First-principles data

At the r2SCAN+rVV10 level, a sheet of Al2TeSe [R3m] (3 layers) shows a calculated electronic band gap of 1.5 eV. At the DFT (PBEsol) level, a neutral Co-on-Ir antisite in IrCo2 [P-3m1] (27-atom cell) (remark: not the ground state) shows an average outward relaxation of the first-neighbor shell around the defect of -0.029 Å and a greatest distance moved by any host atom of 0.036 Å. According to DFT (PBE), the (11-20) surface of MgZnO2 [P3m1] (6.6 Å film) has a surface energy γ of 1.1 J/m². At the optB88-vdW level, Ti(Ga) in InGaS₃ [No. 8] (25% Ti doping) shows a calculated widest band gap in the vicinity of the Fermi level of 0.720 eV and a calculated ε(lowest unoccupied) − ε(highest occupied) of 0.000 eV. Measurements on undoped InGaS3 (P61) find a band gap of 2.73 eV (imaging spectroscopic ellipsometry). According to DFT (PBEsol), a (0001)-oriented AlGaO₃ surface [No. 148] (slab thickness = 4.4 Å) has a surface energy γ of 1.2 J/m². According to DFT (PBEsol), trilithium arsenide (Li₃As) [No. 194] has an atomic volume of 16 Å3/atom. In the lab, it shows a volume of 16.27 Å³/atom (diffraction). At the DFT (LDA) level, a sheet of Sb4Se3Te3 [C2/m] (2 layers) shows a VBM depth below vacuum of 4.9 eV. According to DFT (PBEsol), neutral Co(Sc) (4-fold site) in ScCoTe [No. 215] (24-atom supercell) (remark: doubtful: the average over energy may be far from the value at the Fermi level itself, and can even change the other way) has an average DOS within approximately ±0.4 eV of the Fermi level of 0.698 states/eV per atom. According to DFT (PBE), wurtzite-stannite Cu₂MnSiS₄ has an electron effective mass m* of 1.42 m_e. At the PBE+D3(BJ) level, a freestanding sheet of BiSbTe₃ [No. 160] (2 monolayers) shows a mean distance to the closest neighbouring atom of 3.057 Å, a geometric thickness (center to center of the outermost atoms) of 17.57 Å and an average layer-to-layer distance of 10.10 Å. According to PW91, a thin (111)-oriented layer of iridium (Ir) (thickness ≈ 11 Å, Ru substituted for the outermost Ir) has an average DOS within approximately ±0.2 eV of the Fermi level of 1.156 states/eV per atom. According to DFT (LDA), Ag(Zn) in Cd₂ZnTe₃ [No. 8] (1 out of 5) (remark: doubtful: it includes the strain energy of another functional's geometry) has a substitution energy of 1.2 eV. According to PET-OMAD-S (machine-learned potential), Br(Se) in NbWSe₂Te₂ [No. 187] (1 out of 8) (remark: doubtful: it includes the strain energy of another functional's geometry) has a substitution energy of 1.0 eV. At the DFT (PBE) level, a thin (001)-oriented layer of indium monophosphide (InP) (around 14 Å in thickness) shows a calculated electronic band gap of 0.0 eV. At the DFT (PBEsol) level, HfSnSiGeO8 [I-4m2] shows an electron effective mass m* of 0.33 m_e. According to DFT (PBEsol), a (112̄0)-oriented CoCu surface [No. 187] (slab thickness = 6.1 Å) has a net magnetic moment μ of 0.8 μB/atom. At the MACE-MPA-0 (machine-learned potential) level, a (100)-oriented InGa₂B₂P₅ surface [No. 119] (slab thickness = 7.2 Å) shows a surface energy γ of 0.5 J/m². At the GFN1-xTB (tight binding) level, Ti₆CN₅ [No. 10] shows a compression modulus of 240 GPa. According to DFT (PBE), ordered Sn₀.₇₅Si₀.₂₅ [No. 160] has an average DOS within approximately ±0.2 eV of the Fermi level of 0.077 states/eV per atom. According to DFT (PBE), A15 trichromium silicide has an average DOS within approximately ±0.4 eV of the Fermi level of 0.701 states/eV per atom. According to DFT (PBE), a (001)-oriented ReSTe surface [No. 216] (slab thickness = 10.0 Å) has an electron work function of 4.6 eV. According to DFT (LDA), a (112̄0)-oriented InBP₂ surface [No. 160] (slab thickness = 3.6 Å) has a calculated minimum direct band gap of 1.163 eV. According to MACE-MPA-0 (machine-learned potential), ordered Li₂Ge₀.₅Si₀.₅S₃ [No. 8] (remark: without LO-TO splitting) has a highest phonon wavenumber at q = 0 (without LO–TO splitting) of 544 cm⁻¹. According to DFT (PBE), Mn(W) (site 1 of 2) in ordered W₀.₇₅Mo₀.₂₅Si₂ [No. 10] (1 out of 6) (remark: doubtful: it includes the strain energy of another functional's geometry) has a substitution energy of 0.5 eV.